| Formula | Space group | Functional | Atomic volume [Å^3/atom] | measured |
|---|---|---|---|---|
| La3ScO6 | R-3 | HSE06 hybrid DFT | 16.4 | - |
| Cu2CdSnTe2S2 | C2 | r²SCAN+rVV10 | 25.0 | - |
| Nd3Au3Bi4 | I-43d, cubic | r2SCAN meta-GGA | 27.1 | - |
| Ca3Au2Ge3 | Cmcm, orthorhombic | r2SCAN meta-GGA | 22.1 | - |
| Fe5Al3B2 | P4/mbm, tetragonal | r2SCAN meta-GGA | 10.7 | - |
| Na2SrO2 | P-3m1, trigonal | r2SCAN meta-GGA | 15.1 | - |
| chalcopyrite BeGeAs2 | - | r²SCAN+rVV10 | 19.6 | - |
| HfTaP | Pnma, orthorhombic | r2SCAN meta-GGA | 16.6 | - |
| Sc2TiRh5B2 | P4/mbm, tetragonal | r2SCAN meta-GGA | 13.4 | - |
| Th2NiSi2 | C2/m, monoclinic | r2SCAN meta-GGA | 21.5 | - |
| CoSn2 | I4/mcm | r2SCAN meta-GGA | 18.1 | volume = 18.42 Å³/atom (diffraction) |
| Fe3B2 | P4/mbm | DFT (PBEsol) | 8.4 | - |
| Sc3S4 | I4/mmm | r2SCAN meta-GGA | 19.7 | - |
| Si2Se | Cmcm, orthorhombic | r2SCAN meta-GGA | 23.6 | - |
| Pt5SiSb | P4/mmm, tetragonal | r²SCAN+rVV10 | 15.9 | - |
| HfTiZnN | Cmcm, orthorhombic | r2SCAN meta-GGA | 14.0 | - |